First-principles data

At the DFT-LDA level, Sc2InGaSe6 [P-3m1] shows a volume of 24.6 Å³/atom.
According to PET-OMAD-S (machine-learned potential), InGa3Al2N6 [P3m1] has a volume of 11.7 Å³/atom.
According to DFT (PBEsol), Hf6BSnSi [#174] has a volume of 18.4 Å³/atom.
According to DFT-LDA, NbN [#109] has a volume of 10.5 Å³/atom. When NbN (Fm-3m) is measured, the volume is 10.57 Å³/atom (diffraction).
At the DFT (PBE) level, LiAlTi2O6 [#25] (under 9 GPa) shows a volume of 10.5 Å³/atom.
At the PET-MAD-S 1.6 (machine-learned potential) level, GeSiC2 [P63mc] shows a volume of 11.1 Å³/atom.
According to DFT (PBEsol), Na2GeO2 [#19] has a volume of 14.8 Å³/atom.
According to DFT (PBE), Au2Ga5 [#139] (under 8 GPa) has a volume of 16.7 Å³/atom.
According to DFT-LDA, GeSi3 [#160] (under 4 GPa) has a volume of 19.3 Å³/atom.
According to DFT-LDA, Cu2ZnPbS4 [#121] has a volume of 19.6 Å³/atom.
According to DFT-LDA, Ga5PSb4 [#123] (under 3 GPa) has a volume of 19.6 Å³/atom.
According to DFT (PBE), LiNb2AgO6 [#155] (-1% uniaxial deformation along [0001]) has a volume of 11.7 Å³/atom.
At the rigid-ion Morse (force field) level, cubic ZrO2 [Fm-3m] (at 12 GPa) shows a volume of 10.6 Å³/atom. In the lab, ZrO2 (Fm-3m) at ambient pressure shows a volume of 10.99 Å³/atom (diffraction).
At the DFT (PBE) level, hexagonal GaN (under 2.5 GPa) shows a volume of 11.6 Å³/atom. As measured, GaN (P63mc) at ambient pressure has a volume of 11.52 Å³/atom (diffraction).
According to PET-MAD-S 1.6 (machine-learned potential), Y3Si2F [#115] has a volume of 23.6 Å³/atom.
According to PBE+rVV10L, L12 La3In has a volume of 32.0 Å³/atom. Measurements on it find a volume of 32.88 Å³/atom (diffraction).
According to r²SCAN+rVV10, HfSSe [C2/m] (at 1.5 GPa) has a volume of 22.9 Å³/atom.
According to DFT (PBE), MgCr2Se4 [Fd-3m] has a volume of 22.2 Å³/atom.
At the DFT (PBEsol) level, InAl2As3 [C222] (-0.8% uniaxial strain along [010]) shows a volume of 24.4 Å³/atom.
At the PBE+SOC level, BaCa3 [#225] shows a volume of 46.3 Å³/atom.
At the optB86b-vdW level, Au [Fm-3m] shows a volume of 17.5 Å³/atom. When Au (Fm-3m) is measured, the volume is 16.88 Å³/atom (293 K, diffraction).
According to PET-OMat-S+D3(BJ) (machine-learned potential), InTe [P63/mmc] has a volume of 35.4 Å³/atom. Experiment gives InTe (Fm-3m) a volume of 29.22 Å³/atom (diffraction).
According to DFT (PBEsol), rock salt TiN has a volume of 9.3 Å³/atom. Experimentally, TiN (Fm-3m) has a volume of 9.51 Å³/atom (diffraction).
At the MACE-MPA-0 (machine-learned potential) level, Ag2BiO3 [#7] shows a volume of 15.9 Å³/atom. In the lab, it shows a volume of 14.99 Å³/atom (diffraction).